Simulation summary

An atomically thin sheet of SiSSe (two layers, parallel, Se over S) was studied in PBE+D3(BJ), where its calculated band gap equals 0.29 eV. BaSrZr2O6 (space group P4/mmm) was studied in GGA-PBEsol, where its volume equals 14.4 Å3/atom. Within PBE+D3(BJ), an atomically thin sheet of VS2 (two layers, turned 180°, S over S) is found to have a unit-cell parameter a of 3.137 Å, a mean nearest-neighbour (NN) spacing of 2.344 Å, a height difference Δz between the highest and lowest atoms of 9.300 Å and a distance between the centres of the two layers of 6.313 Å. tetragonal WCo2Al (space group P4/mmm) was studied in PW91, where its near-Fermi-level density of states (DOS, window half-width ≈ 0.4 eV) equals 1.046 states/eV per atom. An atomically thin sheet of Bi2Se2Te was studied in LAK, where its IP equals 6.19 eV. When Ca2N (R-3m) is measured, the volume is 24.02 Å³/atom (298 K, diffraction). rhombohedral Ca2N (space group R-3m) was studied in PET-OMat-S (machine-learned potential), where its volume equals 23.8 Å3/atom. Within r²SCAN, orthorhombic CuRuRhNiAl4 (space group Pmm2) (1 + 1 superlattice) is found to have a volume of 12.8 Å3/atom. Within PET-OMat-S (machine-learned potential), monoclinic Cu2TlInSe2S2 (space group C2) (1 + 1 superlattice) is found to have a Debye temperature derived from elastic moduli of 218.2 K. A sheet of Hf2N2IBr (two layers, turned 180°, I over N) was studied in HSE06@PBE, where its calculated minimum direct band gap equals 2.815 eV. hexagonal Co2AgPd (space group P-6m2) (2 + 2 superlattice) was studied in GGA-PBE, where its near-Fermi-level density of states (DOS, window half-width ≈ 0.4 eV) equals 1.136 states/eV per atom, its spin polarization near the Fermi level equals -73.44 % and its max. atomic spin moment ms equals 1.949 μ_B. tetragonal NaLaTiSnO6 (space group P4/mmm) (2 + 2 superlattice) was studied in SevenNet-l3i5 (machine-learned potential), where its volume equals 12.8 Å3/atom. Within DFT-LDA, NbSSe (space group Cm) (remark: doubtful: it includes the strain energy of another functional's geometry) is found to have a formation energy of -1.06 eV atom⁻¹.